compound; symmetry; case; functional; remark; highest Γ-point phonon frequency [cm^-1]; observed
changchengite (BiIrS); -; -; r2SCAN meta-GGA; without LO-TO splitting; 329; highest zone-centre phonon = 328.8 cm⁻¹ (single crystal, 295 K, Raman)
tetragonal PbZnAg2S4; No. 121; external pressure of 3 GPa; r2SCAN meta-GGA; without LO-TO splitting; 318; -
cubic Cu4AuHf; No. 216; external pressure of 4 GPa; r2SCAN meta-GGA; without LO-TO splitting; 354; -
tetragonal Rb2SeO2F4; No. 139; -; DFT (PBEsol); without LO-TO splitting; 858; -
orthorhombic Zn3CdSeTe3; No. 38; -; Stillinger-Weber (force field); without LO-TO splitting; 297; -
tetragonal InCu2Mg3; No. 123; -; PET-OMAD-S (machine-learned potential); without LO-TO splitting; 266; -
Ta2PtPd; Cmmm; +0.5% biaxial strain in the (001) plane; DFT (PBEsol); without LO-TO splitting; 200; -
NaBeAs; P-6m2; -; PET-OMAD-S (machine-learned potential); without LO-TO splitting; 575; -
monoclinic SrSbS2Cl; No. 12; -; r2SCAN meta-GGA; without LO-TO splitting; 331; -
tetragonal Zn4Au2Pt3Rh3; No. 139; uniaxial strain ∥ [001]: -1.6%; SevenNet-0 (machine-learned potential); without LO-TO splitting; 203; -
SnPt2Se6; P-3m1; -; r2SCAN+D3(BJ); without LO-TO splitting; 262; -
monoclinic zinc tungsten oxide; -; -; HSE06 hybrid DFT; without LO-TO splitting; 927; highest zone-centre phonon = 906.9 cm⁻¹ (Raman scattering)
orthorhombic BiCoS; No. 31; -; DFT (PBEsol); without LO-TO splitting; 345; -
trigonal TiSiC2; No. 156; external pressure of 6 GPa; r2SCAN meta-GGA; without LO-TO splitting; 771; -
MnGaGe; P4/nmm; -2.4% uniaxial strain along [100]; DFT (PBEsol); without LO-TO splitting; 282; -
BiSAt; P21/m; +1.5% uniaxial strain along [100]; DFT-LDA; without LO-TO splitting; 247; -